Volume: theory against experiment

C9H9FN2O (P-1)
- calculated, r2SCAN+rVV10: 9.03 Å³/atom
- lab: 9.83 Å³/atom (296 K, diffraction)

Ta3Br7 (Cmce)
- calculated, r2SCAN+rVV10: 27.06 Å³/atom
- lab: 26.80 Å³/atom (diffraction)

monoclinic cacodylic acid (C2H7AsO2)
- calculated, r2SCAN+rVV10: 9.29 Å³/atom
- lab: 9.77 Å³/atom (200 K, diffraction)

Cs2BiWO4(PO4) (Ibca)
- calculated, DFT-r2SCAN: 18.73 Å³/atom
- lab: 18.49 Å³/atom (293 K, diffraction)

CuWO4 (P-1)
- calculated, DFT-PBE: 11.87 Å³/atom
- calculated, DFT-r2SCAN: 12.15 Å³/atom
- calculated, CHGNet 0.3.0+D3(BJ) (machine-learned potential): 11.3 Å³/atom
- lab: 11.10 Å³/atom (diffraction)
- lab: 11.02 Å³/atom (diffraction)

Fe7(HPO4)4(PO4)2 (P-1)
- calculated, r2SCAN+U: 10.67 Å³/atom
- lab: 10.49 Å³/atom (293 K, diffraction)

KC3O3 (Fddd)
- calculated, DFT-r2SCAN: 14.25 Å³/atom
- lab: 14.16 Å³/atom (100 K, diffraction)

CaMgB6O8(OH)6·3H2O (P2/c)
- calculated, DFT-r2SCAN: 8.47 Å³/atom
- lab: 8.54 Å³/atom (diffraction)

La2CuS4 (P21/c)
- calculated, DFT-r2SCAN: 22.15 Å³/atom
- calculated, r2SCAN+rVV10: 21.88 Å³/atom
- lab: 21.90 Å³/atom (diffraction)

C7H2Ag2O6 (C2/c)
- calculated, r2SCAN+rVV10: 10.47 Å³/atom
- lab: 11.17 Å³/atom (296 K, diffraction)

Cs2NaAsO4 (P21/m)
- calculated, DFT-PBE: 20.33 Å³/atom
- calculated, DFT-r2SCAN: 19.29 Å³/atom
- lab: 19.27 Å³/atom (diffraction)

Ca5Si2N6 (C2/m)
- calculated, DFT-PBEsol: 13.93 Å³/atom
- calculated, DFT-r2SCAN: 14.13 Å³/atom
- calculated, DFT-HSE06: 14.14 Å³/atom
- lab: 14.34 Å³/atom (293 K, diffraction)

C4H7AsO2S2 (Fdd2)
- calculated, r2SCAN+rVV10: 10.42 Å³/atom
- lab: 10.78 Å³/atom (122 K, diffraction)

γ-Bi2WO6
- calculated, DFT-PBEsol: 13.64 Å³/atom
- calculated, DFT-HSE06: 14.1 Å³/atom
- calculated, DFT (LDA): 13.04 Å³/atom
- lab: 13.53 Å³/atom (296 K, diffraction)
- lab: 13.55 Å³/atom (diffraction)

SrCu4TiO(PO4)4 (P4212)
- calculated, r2SCAN+U: 11.8 Å³/atom
- calculated, DFT-r2SCAN: 11.79 Å³/atom
- lab: 11.76 Å³/atom (296 K, diffraction)

C8N2F4 (P212121)
- calculated, r2SCAN+rVV10: 12.53 Å³/atom
- lab: 13.27 Å³/atom (100 K, diffraction)